Calculated properties

crystal; space group; system; method; remark; result; lab value
CoCu; P-6m2; +1.5% biaxial strain in the (10-10) plane; r2SCAN; -; "density of states N(E) averaged over approximately E_F ± 0.2 eV 0.517 states/eV per atom; mean Fermi speed 5.348 10⁵ m/s; spin polarisation in the vicinity of the Fermi level -45.34 %; largest local magnetic moment (spin contribution) 1.877 μ_B"; -
Ti2Ge2TeO; P4mm; with the lattice vectors of Zr2Ge2TeO; PBE; doubtful; density of states N(E) averaged over approximately E_F ± 0.2 eV 0.262 states/eV per atom; -
L10 TiAl; -; at 1.5 gigapascals; PBE; -; "density of states N(E) averaged over approximately E_F ± 0.2 eV 0.908 states/eV per atom; mean Fermi speed 3.664 10⁵ m/s; unscreened plasma energy averaged over polarisation directions 4.847 eV; ω_p (basal plane) 5.012 eV; Drude plasma frequency for light polarized along c 4.500 eV; ρ_0λ averaged over transport directions 8.839 10⁻¹⁶ Ω m²"; -
NbSe2; -; free-standing 2D crystal; r2SCAN; -; density of states N(E) averaged over approximately E_F ± 0.2 eV 0.671 states/eV per atom; -
TaTiN2; Imm2; +3% (010) biaxial strain; PBE; -; "density of states N(E) averaged over approximately E_F ± 0.2 eV 0.729 states/eV per atom; mean Fermi speed 2.309 10⁵ m/s; E_strain 36.53 meV atom⁻¹; average of the two in-plane principal stresses (tension taken as positive) 18.35 GPa"; -
MoSiC2; P3m1; -; PBE; -; density of states N(E) averaged over approximately E_F ± 0.2 eV 0.422 states/eV per atom; -
Ba2LaNbO6; P4/mmm; at 7.5 gigapascals; LDA; -; density of states N(E) averaged over approximately E_F ± 0.2 eV 0.183 states/eV per atom; -
PtCoO2; R-3m; -2.25% biaxial strain in the (0001) plane; revPBE; doubtful; density of states N(E) averaged over approximately E_F ± 0.2 eV 0.206 states/eV per atom; -
rutile NbO2; -; -; PBEsol; -; density of states N(E) averaged over approximately E_F ± 0.2 eV 0.511 states/eV per atom; -
TiNbN2; P4/mmm; -1.6% (001) biaxial strain; optB86b-vdW; -; "density of states N(E) averaged over approximately E_F ± 0.2 eV 0.459 states/eV per atom; mean Fermi speed 7.693 10⁵ m/s; E_strain 12.32 meV atom⁻¹; average of the two in-plane principal stresses (tension taken as positive) -12.28 GPa"; -
WCoGe2Si2; P4/mmm; on the lattice of WMoGe2Si2; WC; -; density of states N(E) averaged over approximately E_F ± 0.2 eV 0.390 states/eV per atom; -
AlB2-type NbB2; P6/mmm; +1% uniaxial strain along [0001]; PBEsol; -; "density of states N(E) averaged over approximately E_F ± 0.2 eV 0.342 states/eV per atom; mean Fermi speed 8.261 10⁵ m/s; E_strain 1.040 meV atom⁻¹; σ (uniaxial, tension positive) 3.760 GPa"; -
TiCoNiSi6; P3m1; at 2.5 gigapascals; PBE; -; density of states N(E) averaged over approximately E_F ± 0.2 eV 0.260 states/eV per atom; -
NaLaAg2Zn2; Cm; -; PBE; -; density of states N(E) averaged over approximately E_F ± 0.2 eV 0.621 states/eV per atom; -
WAsF; P-6m2; on the lattice of WPF; rev-vdW-DF2; -; density of states N(E) averaged over approximately E_F ± 0.2 eV 0.861 states/eV per atom; -
TmCu2In; Fm-3m; -; PBE+U; -; "density of states N(E) averaged over approximately E_F ± 0.2 eV 2.272 states/eV per atom; mean Fermi speed 1.360 10⁵ m/s; spin polarisation in the vicinity of the Fermi level -80.09 %; largest local magnetic moment (spin contribution) 1.476 μ_B"; -
Ru2PS; Pmm2; -; LDA; -; "density of states N(E) averaged over approximately E_F ± 0.2 eV 0.573 states/eV per atom; mean Fermi speed 3.326 10⁵ m/s"; -
Eu2AgCuSb2; P-6m2; -; PBEsol; doubtful; "density of states N(E) averaged over approximately E_F ± 0.2 eV 0.797 states/eV per atom; spin polarisation in the vicinity of the Fermi level 89.95 %"; -
Co3PtGeSi3; R3; -; PW91; -; density of states N(E) averaged over approximately E_F ± 0.2 eV 0.461 states/eV per atom; -
ordered ReS0.5Se1.5; P3m1; with the lattice vectors of W2SSe3; LDA; -; density of states N(E) averaged over approximately E_F ± 0.2 eV 0.819 states/eV per atom; -
PtNiSi2; Pmc21; -; LDA; -; density of states N(E) averaged over approximately E_F ± 0.2 eV 0.238 states/eV per atom; -
VNbO4; Cmmm; -; PBE; -; "density of states N(E) averaged over approximately E_F ± 0.2 eV 0.559 states/eV per atom; spin polarisation in the vicinity of the Fermi level 82.86 %; largest local magnetic moment (spin contribution) 1.222 μ_B"; -
Mn2AuPdNi4; Pmmm; -; LDA; -; "density of states N(E) averaged over approximately E_F ± 0.2 eV 0.937 states/eV per atom; spin polarisation in the vicinity of the Fermi level -9.16 %; largest local magnetic moment (spin contribution) 3.316 μ_B"; -
ordered ZrSe0.5Te1.5; P3m1; -; PBE; -; density of states N(E) averaged over approximately E_F ± 0.2 eV 0.298 states/eV per atom; -
Hf2ZrMoN4; P4mm; -; MS2; -; density of states N(E) averaged over approximately E_F ± 0.2 eV 0.405 states/eV per atom; -
HfNbCr2Mo4; P4/mmm; uniaxially strained by +2% along [001]; PBEsol; doubtful: the average over energy may be far from the value at the Fermi level itself, and can even change the other way; density of states N(E) averaged over approximately E_F ± 0.2 eV 0.713 states/eV per atom; -
ordered W0.4Mo0.6; C2/m; uniaxially strained by +2% along [001]; PBE; -; "density of states N(E) averaged over approximately E_F ± 0.2 eV 0.573 states/eV per atom; E_strain 5.516 meV atom⁻¹; σ (uniaxial, tension positive) 5.415 GPa"; -
WReO6; P4/mmm; -; r2SCAN; -; density of states N(E) averaged over approximately E_F ± 0.2 eV 0.165 states/eV per atom; -
CsTlBr3; Pm-3m; with the lattice vectors of CsTlCl3; r2SCAN; -; density of states N(E) averaged over approximately E_F ± 0.2 eV 0.193 states/eV per atom; -
half-Heusler ErAuSn; F-43m; -; PBEsol; -; "density of states N(E) averaged over approximately E_F ± 0.2 eV 2.787 states/eV per atom; mean Fermi speed 0.714 10⁵ m/s; spin polarisation in the vicinity of the Fermi level -89.91 %; largest local magnetic moment (spin contribution) 2.564 μ_B"; -
tetragonal WSi2; -; -0.8% (001) biaxial strain; PBE+SOC; -; density of states N(E) averaged over approximately E_F ± 0.2 eV 0.093 states/eV per atom; -
MnSn2; I4/mcm; -2.25% (100) biaxial strain; LAK; -; "density of states N(E) averaged over approximately E_F ± 0.2 eV 0.407 states/eV per atom; spin polarisation in the vicinity of the Fermi level -14.74 %; largest local magnetic moment (spin contribution) 2.924 μ_B"; unstrained MnSn2 (I4/mcm): ordered moment 2.33 μB (for Mn, neutron diffraction)